Simulation summary

Task: estimate the GW (G0W0@PBE) result for orthorhombic perovskite KNbO3 (shear strain of +3% between the [001] and [010] directions).
Answer: computed Eg^dir 4.303 eV

Task: estimate the EAM (force field) result for Al2Cu (space group P4/mmm, tetragonal).
Answer: relative energy vs. the C2/m polymorph 276.0 meV/atom

Q: What does GGA-PBEsol give for ZrGeO4 (space group Cmmm, orthorhombic)?
A: The conduction-band effective mass is 0.37 m_e.

Task: estimate the LDA result for TiSi3O8 (space group C2/m, monoclinic) (fixed GeSi3O8 cell) (remark: doubtful).
Answer: conduction-band effective mass 2.14 m_e

Q: What does PET-OMAD-S (machine-learned potential) give for TiWN (space group Cm, monoclinic) ((001)-plane biaxial strain: -2.25%, cell clamped out of plane)?
A: The strain energy is 22.62 meV/atom and the average of the two in-plane principal stresses (tension taken as positive) is -14.44 GPa.

Task: estimate the Stillinger-Weber (force field) result for Hg3S2Te (space group P3m1, trigonal) (remark: without LO-TO splitting).
Answer: maximum zone-center phonon frequency (no LO-TO splitting) 338 cm^-1

Task: estimate the r²SCAN result for Hf3W3C5 (space group Cm, monoclinic) (under biaxial strain of +0.5% in the (001) plane).
Answer: N(E) within ~0.4 eV of EF 0.349 states/eV per atom, strain energy 0.877 meV/atom and average of the two in-plane principal stresses (tension taken as positive) 2.389 GPa

Q: What does GFN1-xTB (tight binding) give for PbSi5C6 (space group P3m1) (+1.6% biaxial strain in the (10-10) plane)?
A: The strain energy is 7.667 meV/atom and the average of the two in-plane principal stresses (tension taken as positive) is 6.178 GPa.

Q: What does PBE+U give for Li2Fe3AsO8 (space group R-3m, rhombohedral)?
A: The ΔEf is -1.88 eV atom⁻¹.

Q: What does PET-OMat-S (machine-learned potential) give for HfCoPt2Si4 (space group Pm, monoclinic)?
A: The lowest zone-center optical phonon frequency (negative if imaginary) is 39.84 cm^-1.

Task: estimate the GFN1-xTB (tight binding) result for B3InP4 (space group P-4m2, tetragonal).
Answer: N(E) within ~0.2 eV of EF 0.046 states/eV per atom

Task: estimate the PET-MAD-S 1.6+D3(BJ) (machine-learned potential) result for Ag4ClI3 (space group P3m1, trigonal).
Answer: isotropic shear modulus μ (Hill approximation) 6.05 GPa, aggregate Young's modulus Y (VRH) 16.45 GPa, elastic stiffness coefficient c11 31.01 GPa, elastic stiffness coefficient c12 20.60 GPa, elastic stiffness coefficient c13 11.17 GPa and elastic stiffness coefficient c33 29.82 GPa

Q: What does r²SCAN give for CuScSiO4 (space group I212121, orthorhombic) (under 3 GPa)?
A: The computed VBM–CBM gap is 1.62 eV.

Task: estimate the r²SCAN result for ZrW (space group Cmmm, orthorhombic).
Answer: compression modulus 174 GPa

Measurements on unstrained Cu2NiSn (Fm-3m) find a volume of 13.26 Å³/atom (diffraction).
Q: What does PET-MAD-S 1.6 (machine-learned potential) give for Cu2NiSn (space group Pmmn, orthorhombic) (under biaxial strain of +4.5% in the (001) plane)?
A: The volume is 14.0 Å³/atom.

Task: estimate the WC result for Hf3Nb2C5 (space group I4/mmm, tetragonal).
Answer: computed VBM–CBM gap 0.00 eV

Q: What does SCAN give for HfMo2N3 (space group P-3m1, trigonal) (remark: doubtful: it includes the strain energy of another functional's geometry)?
A: The energy relative to the ordered P-6m2 structure is -14.18 meV/atom.

Q: What does PET-MAD-S 1.6 (machine-learned potential) give for Ge2SSe3 (space group C2, monoclinic)?
A: The volume is 27.1 Å³/atom.

Q: What does GGA-PBE give for Ti4C3N (space group R-3m, rhombohedral) (under biaxial strain of -2% in the (0001) plane)?
A: The a is 2.990 Å, the c lattice constant is 30.17 Å, the mass density is 5.148 g/cm^3, the mean distance to the closest neighbouring atom is 2.120 Å, the shortest center-to-vertex distance in the C coordination polyhedron is 2.105 Å and the longest C–neighbour distance in the first coordination sphere is 2.160 Å.

Q: What does PET-OMat-S (machine-learned potential) give for SbB3N4 (space group Pmm2, orthorhombic) (remark: doubtful: it includes the strain energy of another functional's geometry)?
A: The ΔEf is -0.04 eV atom⁻¹.

Task: estimate the vdW-DF-cx result for Mn4Bi3As (space group P-6m2) (on the lattice of Mn4Sb3As).
Answer: D(EF) 0.626 states/eV per atom, spin polarization near the Fermi level -5.48 % and largest local magnetic moment (spin contribution) 3.138 Bohr magnetons

Task: estimate the PET-OMat-S (machine-learned potential) result for In3AlAs3Bi (space group R3m) (remark: without LO-TO splitting).
Answer: maximum zone-center phonon frequency (no LO-TO splitting) 270 cm^-1

Experimentally, MnTe (P63/mmc) has a volume of 26.62 Å³/atom (diffraction).
Q: What does GGA-PBE give for NiAs-type MnTe (remark: doubtful)?
A: The volume is 23.8 Å³/atom.

Task: estimate the r2SCAN+rVV10 result for TiMoCoAl (space group Pmmm, orthorhombic) (under biaxial strain of +3% in the (010) plane).
Answer: computed VBM–CBM gap 0.00 eV

Task: estimate the PET-MAD-S 1.6+D3(BJ) (machine-learned potential) result for α-CaF2 (under biaxial strain of -0.5% in the (001) plane).
Answer: strain energy 0.364 meV/atom and average of the two in-plane principal stresses (tension taken as positive) -0.861 GPa

Experimentally, unstrained CaSi2 (layered Zintl phase, R-3m) has a highest zone-centre phonon of 415 cm⁻¹ (powder, Raman spectroscopy).
Task: estimate the LDA result for EuGe2-type CaSi2 (under biaxial strain of -2.25% in the (11-20) plane) (remark: without LO-TO splitting).
Answer: maximum zone-center phonon frequency (no LO-TO splitting) 465 cm^-1

Task: estimate the PET-OMat-S (machine-learned potential) result for FeIr3Ni2 (space group P3m1, trigonal).
Answer: ΔEf 0.03 eV atom⁻¹

Q: What does GGA-PBE give for CoAl2 (space group Cmmm, orthorhombic) (remark: without LO-TO splitting)?
A: The maximum zone-center phonon frequency (no LO-TO splitting) is 467 cm^-1.

Q: What does GGA-PBEsol give for CoNi3Ge4 (space group Pm, monoclinic)?
A: The a is 5.311 Å, the lattice constant b is 3.381 Å, the c lattice constant is 5.801 Å, the mass density is 8.377 g/cm^3, the mean distance to the closest neighbouring atom is 2.318 Å and the lattice parameter β (conventional cell) is 90.07 deg.

Q: What does PET-MAD-S 1.6 (machine-learned potential) give for cubic perovskite CsZnF3?
A: The ΔEf is -2.77 eV atom⁻¹.

When Cu2O (Pn-3m) is measured, the C44 is 13.6 GPa (cuprite, 293 K), the Poisson's ratio is 0.453 (Cu2O type, 293 K, Hill average from single-crystal elastic constants, ultrasonic pulse), the longitudinal speed of sound is 4.5 km/s (single crystal) and the Debye temperature is 188 K (cuprite, 298 K).
Task: estimate the GGA-PBEsol result for Cu2O (space group Pn-3m).
Answer: elastic stiffness coefficient c44 4.70 GPa, Hill-averaged Poisson ratio 0.479, aggregate compressional wave velocity VP 4.686 km s⁻¹, speed of sound (shear waves, polycrystal) 0.950 km s⁻¹ and elastic Debye temperature θD 138.8 K

In the lab, Cu (Fm-3m) shows a bulk modulus of 137 GPa (300 K).
Task: estimate the GGA-PBEsol result for Cu (space group Fm-3m, cubic).
Answer: compression modulus 165 GPa